DFT results

formula & symmetry & system & functional & volume [A^3/atom] & observed \\
\hline
rock-salt CsCl & Fm-3m & -2% biaxial strain in the (001) plane & DFT-PBEsol & 39.7 & unstrained CsCl (Fm-3m): volume = 43.24 Å³/atom (diffraction) \\
MnP-type nickel monogermanide & - & [001] axis strained uniaxially by -1.5% & DFT (LDA) & 12.7 & unstrained NiGe (Pnma): volume = 13.40 Å³/atom (diffraction) \\
trigonal Cu2NiCo & No. 156 & biaxial ε∥ = -1.6%, (0001) plane & EAM (force field) & 11.2 & - \\
SnMoS4 & P3m1 & - & rev-vdW-DF2 & 20.4 & - \\
orthorhombic ZrHf2GeO8 & No. 25 & - & SevenNet-0 (machine-learned potential) & 11.2 & - \\
hexagonal tantalum mononitride (TaN) & No. 186 & - & r²SCAN+rVV10 & 12.9 & TaN (P6/mmm): volume = 11.28 Å³/atom (diffraction) \\
MgZnSe2 & R3m & - & revPBE & 26.5 & - \\
YGa3N4 & Pm-3m & - & PET-OMAD-S (machine-learned potential) & 11.0 & - \\